First-principles data

SrSc2In3 (No. 123), keeping the CaSc2In3 lattice by GGA-PBEsol → density of states N(E) averaged over approximately EF ± 0.2 eV 0.670 states/eV per atom, intraband plasma frequency ωp (isotropic average) 3.111 eV, ħω_p,ab 3.522 eV, Drude plasma energy ħω_p along the c axis 2.055 eV, direction-averaged resistivity scaling figure of merit (ρ0λ) 22.24 10⁻¹⁶ Ω m², in-plane ρ0 × λ (⊥ c) 17.09 10⁻¹⁶ Ω m²
Au2InAlS2Se2 (No. 5) by GGA-PBEsol (remark: without LO-TO splitting) → maximum zone-center phonon frequency (no LO-TO splitting) 452 cm⁻¹
ZrIn3 (I4/mmm), +2.4% biaxial strain in the (001) plane, other dimensions held by GGA-PBEsol → computed bandgap energy 0.0 eV
CoPt2NiSi2 (No. 160), (0001) biaxial strain, ε = -0.75% by GGA-PBEsol → density of states N(E) averaged over approximately EF ± 0.2 eV 0.325 states/eV per atom, total energy per atom referenced to zero strain 1.065 meV/atom, mean biaxial stress (tension positive) -1.781 GPa
platinum(IV) sulfide (PtS2) (No. 227) by r2SCAN meta-GGA (remark: doubtful) → average lattice thermal conductivity at 300 K 41.64 W m-1 K-1, directionally averaged lattice thermal conductivity at 300 K without isotope scattering 42.53 W m-1 K-1; vs experiment: PtS2 (P-3m1): thermal conductivity 85.6 W/(m K) (film, 4 nm, in the basal plane, 295 K, optothermal Raman)
Cd4HgSeTe4 (No. 82), uniaxial [110] strain of -2.4% by r²SCAN0+SOC → computed bandgap energy 1.8 eV
yttrium diselenide (YSe2) (No. 129) by PET-MAD-S 1.6 (machine-learned potential) → volume per atom 23 Å³ per atom
MgZn2Cd2Te5 (No. 1) by DFT-LDA → directional harmonic mean hole mass ⟨1/mh*⟩⁻¹ 0.199 m_0